Computed values

Q: What does GFN1-xTB (tight binding) give for Ge7Si (R3m) (remark: without LO-TO splitting)?
A: The highest zone-center phonon is 314 cm-1.

Task: estimate the WC result for Ca2ZnGa (Fm-3m) (same cell size and shape as Ca2AuGa) (remark: without LO-TO splitting).
Answer: highest zone-center phonon 200 cm-1

Task: estimate the HSE06 hybrid DFT result for TaTiNb4Si4 (P4/m) (-0.5% biaxial strain in the (001) plane) (remark: without LO-TO splitting).
Answer: highest zone-center phonon 499 cm-1

Task: estimate the HSE06 hybrid DFT result for CaMg2Cd2 (I4/mmm) (same cell size and shape as CaMg2Zn2) (remark: without LO-TO splitting).
Answer: highest zone-center phonon 284 cm-1

Task: estimate the GGA-PBEsol result for Ir3In (Pm-3m) (same cell size and shape as Pt3In) (remark: without LO-TO splitting).
Answer: highest zone-center phonon 184 cm-1

Q: What does r2SCAN+D3(BJ) give for La2CuZn (R3m) (remark: without LO-TO splitting)?
A: The highest zone-center phonon is 190 cm-1.

Q: What does GGA-PBEsol give for PbSn4SeTe4 (I4mm) (+3% isotropic strain within the (100) plane) (remark: without LO-TO splitting)?
A: The highest zone-center phonon is 131 cm-1.

Task: estimate the GGA-PBEsol result for RbNaAsH (P3m1) (remark: without LO-TO splitting).
Answer: highest zone-center phonon 1895 cm-1

Q: What does r2SCAN meta-GGA give for Be5CdTe6 (P31m) (remark: without LO-TO splitting)?
A: The highest zone-center phonon is 477 cm-1.

Task: estimate the HISS result for beta-WB (+2.4% strain applied along the [010] axis) (remark: without LO-TO splitting).
Answer: highest zone-center phonon 709 cm-1

Task: estimate the GGA-PBEsol result for Li2TiN2 (P-3m1) (remark: without LO-TO splitting).
Answer: highest zone-center phonon 688 cm-1

Task: estimate the GGA-PBEsol result for ZnO (P3m1) (+1.2% biaxial strain in the (0001) plane) (remark: without LO-TO splitting).
Answer: highest zone-center phonon 529 cm-1
When ZnO (P63mc) is measured, the highest zone-centre phonon is 552 cm⁻¹ (the silent B1 mode, at 10 K, by inelastic neutron scattering, on a single crystal).

Q: What does PET-OMat-S (machine-learned potential) give for Ge2Sn7C (R3m) (remark: without LO-TO splitting)?
A: The highest zone-center phonon is 487 cm-1.

Q: What does EAM (force field) give for MgPtCu4 (F-43m) (remark: without LO-TO splitting)?
A: The highest zone-center phonon is 365 cm-1.

Q: What does PET-OMAD-S (machine-learned potential) give for ZrSi2C3 (Pmm2) (remark: without LO-TO splitting)?
A: The highest zone-center phonon is 790 cm-1.

Q: What does GGA-PBEsol give for Ca2Si3O8 (C2/m) (same cell size and shape as Ca2Ge3O8) (remark: without LO-TO splitting)?
A: The highest zone-center phonon is 723 cm-1.

Task: estimate the MACE-MPA-0 (machine-learned potential) result for VMoF6 (R-3) (uniaxial ε_[11-20] = +2.25%, ε⊥ = 0) (remark: without LO-TO splitting).
Answer: highest zone-center phonon 533 cm-1

Q: What does rigid-ion Morse (force field) give for Ba4Ge3O10 (I4/mmm) (+1.5% uniaxial strain along [110]) (remark: without LO-TO splitting)?
A: The highest zone-center phonon is 712 cm-1.

Task: estimate the GGA-PBEsol result for Sc2N (P-3m1) (remark: without LO-TO splitting).
Answer: highest zone-center phonon 471 cm-1

Task: estimate the r2SCAN meta-GGA result for NbCr2C2N (Amm2) (remark: without LO-TO splitting).
Answer: highest zone-center phonon 659 cm-1

Q: What does r2SCAN meta-GGA give for LaNbO4 (F-43m) (remark: without LO-TO splitting)?
A: The highest zone-center phonon is 928 cm-1.
When LaNbO4 (monoclinic fergusonite, C2/c) is measured, the highest zone-centre phonon is 803.4 cm⁻¹ (powder, 300 K, Raman spectroscopy).

Q: What does r2SCAN meta-GGA give for Gd2Cu2GeSn (P-6m2) (remark: without LO-TO splitting)?
A: The highest zone-center phonon is 235 cm-1.

Q: What does HSE06+D3 give for Bi2OS2 (P4/nmm) (+3% isotropic strain within the (110) plane) (remark: without LO-TO splitting)?
A: The highest zone-center phonon is 484 cm-1.

Q: What does r2SCAN meta-GGA give for CdMgZnSSe2 (Cc) (uniaxial ε_[010] = +1.5%, ε⊥ = 0) (remark: without LO-TO splitting)?
A: The highest zone-center phonon is 329 cm-1.